Calculations on CrNi3 (R-3m) with MEAM (force field) yield an average volume per atom of 11.2 Å³ per atom.
Measurements on unstrained GaP (F-43m) find an electron mass of 0.35 m_e (298 K). Calculations on gallium phosphide (GaP) (+1% biaxial strain parallel to (110)) with GLLB-SC (remark: doubtful) yield an average electron effective mass of 0.32 m_e.
With rev-vdW-DF2, we obtain for CrMoS2Se2 (P3m1, trigonal) (+2.4% biaxial strain parallel to (0001)) a strain perpendicular to the (0001) plane of -2.421 %.
With PBE, we obtain for NiCoLa2Se6 (R-3, rhombohedral) a net spin moment of 0.08 μB/atom.
Experiment gives GeTe (Fm-3m) a volume of 27.16 Å³/atom (diffraction). Calculations on cubic germanium telluride with LDA+SOC yield an average volume per atom of 25.4 Å³ per atom.
Calculations on ZnCd2Cl6 (P-3m1, trigonal) with PBE+D3(BJ) yield a ΔH_f of -1.18 eV/atom.
Calculations on CdMg3O4 (Pm-3m, cubic) (+2% biaxial strain parallel to (110)) with PBEsol yield a lowest zone-center optical phonon frequency (negative if imaginary) of 128.6 cm^-1, a mean high-frequency relative permittivity of 4.025 and a mean long-wavelength refractive index of 2.006.
With MACE-MPA-0+D3(BJ) (machine-learned potential), we obtain for TaNa3Sb2O9 (P-3m1, trigonal) a ΔH_f of -2.13 eV/atom.
With r²SCAN, we obtain for Ti2S3O (Amm2, orthorhombic) (+1.6% axial strain in the [010] direction) an electronic density of states at the Fermi level N(E_F) of 0.065 states/eV per atom.
With PBEsol, we obtain for BaSr2Ti3O9 (P-3m1) (+2% biaxial strain in the (11-20) plane) a strain perpendicular to the (11-20) plane of -1.195 %.
With PBE+D3(BJ), we obtain for CuC5N3H4S (P21, monoclinic) (under 4 GPa) an average volume per atom of 9.8 Å³ per atom.
Calculations on SnGe3S4 (C2/m, monoclinic) with r²SCAN yield an average volume per atom of 21.2 Å³ per atom.
Calculations on L12 ScAl3 (Pm-3m) with LDA yield an average volume per atom of 16.4 Å³ per atom.
Calculations on AlGa2ScO6 (Cm, monoclinic) (+0.75% biaxial strain parallel to (100)) with MACE-MPA-0 (machine-learned potential) yield an average volume per atom of 10.8 Å³ per atom.
Calculations on PtCo2Mn3Ge6 (Cmmm, orthorhombic) with PBEsol yield a net spin moment of 0.43 μB/atom.
Calculations on α-MgPd3 (I4/mmm, tetragonal) with PBEsol yield an average volume per atom of 14.9 Å³ per atom.
Experiment gives unstrained WO3 (P21/c) a band gap of 2.6 eV (bulk). Calculations on cubic tungsten trioxide (-0.8% axial strain in the [001] direction) with PBE0@PBE yield a computed E_gap of 2.81 eV.
Calculations on Al6N3PAs2 (Cm, monoclinic) (-3% axial strain in the [001] direction) with PET-OMAD-S (machine-learned potential) yield an average volume per atom of 15.1 Å³ per atom.
With SevenNet-0 (machine-learned potential), we obtain for Be3HgS2Se2 (P3m1, trigonal) a ΔH_f of -0.62 eV/atom.
With PBE+D3(BJ), we obtain for ZrSn4S10 (P-3m1) a computed lowest direct bandgap of 1.431 eV.
With PBE+U, we obtain for Fe2Ag3Na11O9 (P3, trigonal) a largest on-site spin moment of 4.170 μ_B.
With SevenNet-0 (machine-learned potential), we obtain for AlMn2LuAs (I4mm, tetragonal) a lowest zone-center optical phonon frequency (negative if imaginary) of 95.28 cm^-1.
When unstrained CsPbBr3 (Pnma) is measured, the hole mass is 0.26 m_e (angle-resolved photoelectron spectroscopy). With LAK, we obtain for alpha-cesium lead bromide (+1.5% biaxial strain parallel to (001), zero out-of-plane strain) a directionally averaged hole effective mass (harmonic mean) of 0.233 m_e and a direction-averaged in-plane stress σ_ip (positive for tension) of 0.794 GPa.
With vdW-DF-cx, we obtain for ZnMgO2 (P4/mmm, tetragonal) (+3% biaxial strain parallel to (001), zero out-of-plane strain) an E_strain of 19.67 meV/atom and a direction-averaged in-plane stress σ_ip (positive for tension) of 10.04 GPa.